barium strontium vanadium oxide (Ba$_{2}$Sr$_{2}$V$_{2}$O$_{9}$) (P6$_{3}$/m)
functional: PBE+U
V/N: 16.2 Å3/atom

2H-SiC (P6$_{3}$mc), started as wurtzite
functional: AM05
energy difference ΔE with respect to the R3m phase: 2.15 meV per atom

Al$_{2}$NAs (P3m1)
functional: vdW-DF
mean density of states in a window of roughly ±0.2 eV centred on E$_{F}$: 0.106 states/eV per atom

ordered In$_{0.5}$Ga$_{0.5}$Se (P4/mmm)
functional: PBEsol
lowest Γ-point phonon frequency excluding acoustic modes (imaginary reported as negative): 51.01 cm^-1

Zr3V2S2Se8 (P3m1)
functional: PET-OMat-S (machine-learned potential)
remark: doubtful: it includes the strain energy of another functional's geometry
heat of formation: -1.04 eV/atom

Mn-Zn-Cu-In compound Mn$_{2}$ZnCuIn$_{8}$ (P422)
functional: PBE
heat of formation: 0.06 eV/atom

Cu-Sn-Ga compound Cu$_{6}$SnGa (Pmm2)
functional: SevenNet-l3i5 (machine-learned potential)
V/N: 13.5 Å3/atom

yttrium scandium indium nitride (YSc$_{2}$In$_{2}$N$_{5}$) (Imm2)
functional: r²SCAN
heat of formation: -1.19 eV/atom

Co-Pt-Pd-Mn compound CoPtPdMn (Pmmm)
functional: PBE
remark: not the ground state
mean density of states in a window of roughly ±0.2 eV centred on E$_{F}$: 1.124 states/eV per atom
mean magnitude of the group velocity on the Fermi surface: 2.957 10⁵ m/s
degree of spin polarisation around E$_{F}$: -32.97 %
largest on-site spin moment: 3.570 Bohr magnetons

indium gallium aluminum antimonide (In$_{3}$Ga$_{2}$AlSb$_{6}$) (C2)
functional: PET-OMat-S (machine-learned potential)
lowest Γ-point phonon frequency excluding acoustic modes (imaginary reported as negative): 42.71 cm^-1

ordered Pd$_{2}$Ge$_{0.5}$Si$_{0.5}$ (Pmmn), at 2 GPa
functional: revTPSS
mean density of states in a window of roughly ±0.4 eV centred on E$_{F}$: 0.442 states/eV per atom

Na$_{2}$GeO$_{3}$ (Cmc2$_{1}$)
functional: WC
orientationally averaged effective hole mass (harmonic average): 3.266 m_e

rock salt CaO, +2% biaxial strain in the (001) plane
functional: r²SCAN+D3(BJ)-ATM
V/N: 14.1 Å3/atom
measured: unstrained CaO (Fm-3m): volume = 13.95 Å³/atom (298 K, diffraction)

Ni-Al compound Ni$_{3}$Al (P$\bar{6}$m2)
functional: PBE
net spin moment: 0.12 μB/atom
measured: Ni3Al (Pm-3m): net moment = 0.0563 μB/atom (at a low temperature)

MoVSeTe$_{3}$ (P3m1)
functional: HSEsol
net spin moment: 0.17 μB/atom

Pt3Pd4NiSi8 (Pm), at 12 GPa
functional: LDA
mean density of states in a window of roughly ±0.4 eV centred on E$_{F}$: 0.244 states/eV per atom

zirconium platinum sulfide (ZrPtS$_{4}$) (P2/m)
functional: vdW-DF2
effective mass of electrons: 0.45 m_e

iridium platinum nickel silicide (IrPt$_{2}$NiSi$_{4}$) (Pm)
functional: MACE-MPA-0 (machine-learned potential)
remark: without LO-TO splitting
top zone-centre optical mode: 410 cm^-1

SnTe (P63/mmc)
functional: optB86b-vdW
orientationally averaged effective hole mass (harmonic average): 0.097 m_e
measured: SnTe (distorted NaCl): hole mass = 0.07 m_e

tantalum niobium oxide (TaNbO$_{5}$) (Pmc2$_{1}$), +3% biaxial strain in the (010) plane
functional: HSE06@PBE
calculated smallest valence-to-conduction band gap at the same k-point: 4.498 eV

L10 NiFe, -1.5% biaxial strain in the (001) plane
functional: PBEsol
mean density of states in a window of roughly ±0.2 eV centred on E$_{F}$: 0.635 states/eV per atom
mean magnitude of the group velocity on the Fermi surface: 4.621 10⁵ m/s
degree of spin polarisation around E$_{F}$: -23.59 %
largest on-site spin moment: 2.493 Bohr magnetons
strain energy E$_{s}$: 4.986 meV per atom
average in-plane normal stress (+ tensile, − compressive): -4.215 GPa
measured: unstrained Fe0.5Ni0.5 (alloy, Fm-3m): ordered moment = 2.54 μB (single crystal, for Fe, 300 K, disordered, neutron scattering)

tantalum molybdenum chromium nitride (Ta$_{3}$Mo$_{2}$CrN$_{6}$) (P3m1)
functional: LDA (VWN)
mean density of states in a window of roughly ±0.4 eV centred on E$_{F}$: 0.434 states/eV per atom

Mo6IrPt (Pm-3)
functional: PW91
remark: doubtful: it includes the strain energy of another functional's geometry
heat of formation: -0.08 eV/atom

Si$_{2}$CGe (Pm), -1.5% biaxial strain in the (001) plane
functional: PET-MAD-S 1.6 (machine-learned potential)
strain energy E$_{s}$: 6.251 meV per atom
average in-plane normal stress (+ tensile, − compressive): -4.553 GPa

alpha-NaAlO$_{2}$, +1.2% biaxial strain in the (0001) plane
functional: PBE
orientationally averaged effective hole mass (harmonic average): 2.165 m_e
strain energy E$_{s}$: 3.092 meV per atom
average in-plane normal stress (+ tensile, − compressive): 4.447 GPa

Hf-Nb-Al compound HfNbAl$_{6}$ (C2/m)
functional: PBEsol
density ρ: 5.524 g/cm3
mean nearest-neighbour (NN) spacing: 2.720 Å
lattice parameter a: 9.534 Å
unit cell dimension b: 3.862 Å
cell length c: 7.741 Å
conventional unit cell angle β: 114.0 degrees

ordered Mg$_{0.5}$Zn$_{0.5}$O (P3m1), +1.6% biaxial strain in the (0001) plane
functional: PET-OMat-S+D3(BJ) (machine-learned potential)
V/N: 12.1 Å3/atom

Cr2PAs (Pmn21), +2% uniaxial strain along [010]
functional: LDA
calculated VBM–CBM gap: 0.00 eV

tin platinum selenide (SnPtSe$_{4}$), atomically thin sheet, +2% biaxial strain in its plane
functional: r²SCAN
conduction band minimum below the vacuum level: 4.78 eV

Co2NiSi6 (Immm)
functional: PBE
V/N: 12.9 Å3/atom

Li-Ir-In compound LiIrIn$_{2}$ (Fm$\bar{3}$m)
functional: PBEsol
bulk modulus B$_{0}$: 120 GPa

hcp Mg (P6$_{3}$/mmc)
functional: PBEsol
lowest Γ-point phonon frequency excluding acoustic modes (imaginary reported as negative): 131.0 cm^-1